GAM run on Mg6 Sn1 Zr1 (space group Amm2, orthorhombic) (remark: doubtful) finished: density of states within about 0.2 eV of the Fermi level = 0.574 states/eV per atom
r²SCANh run on Bi2 In1 O8 Tl1 (space group C2/m, monoclinic) (remark: doubtful: the cell and its end members may not have kept one structure) finished: energy of mixing from InBiO4 and TlBiO4 in the Cmcm structure = 99.21 meV/atom
PET-OMAD-S (machine-learned potential) run on Ag4 Pd1 Sr1 (space group P-6m2, hexagonal), -3% equibiaxial strain in (10-10), other strain components zero (remark: without LO-TO splitting) finished: top optical phonon = 246 cm⁻¹
r²SCAN+D3(BJ)-ATM run on Cs1 H1 Te1 (space group P2₁/m, monoclinic) finished: static permittivity = 6
GGA-PBEsol run on Cd2 S1 Te2 Zn1 (space group C222, orthorhombic) finished: density = 6.235 g/cm³, mean distance to the nearest neighbour = 2.609 Å, lattice constant a = 4.483 Å, lattice constant b = 7.097 Å, lattice constant c = 9.667 Å, mean distance from the Zn site to its 4 nearest neighbours = 2.637 Å
CHGNet 0.3.0 (machine-learned potential) run on Ag1 Br5 Pb2 (space group C2/c, monoclinic), external pressure of 2 GPa finished: volume = 29 Å³ per atom [lab value: Ag1 Br5 Pb2 (C2/c) at ambient pressure: volume 29.22 Å³/atom (diffraction)]
GFN1-xTB (tight binding) run on Cd1 Pb3 Se1 Te3 (space group Amm2, orthorhombic) (remark: doubtful: it relaxed to a cell whose proportions differ from the given one's by over 8%; without LO-TO splitting) finished: top optical phonon = 163 cm⁻¹
PET-OMat-S (machine-learned potential) run on Ir1 Pt1 Sn4 (space group P4/mmm, tetragonal), under biaxial strain of +0.8% in the (001) plane finished: energy relative to the unstrained cell = 1.139 meV/atom, mean in-plane stress, positive in tension = 1.039 GPa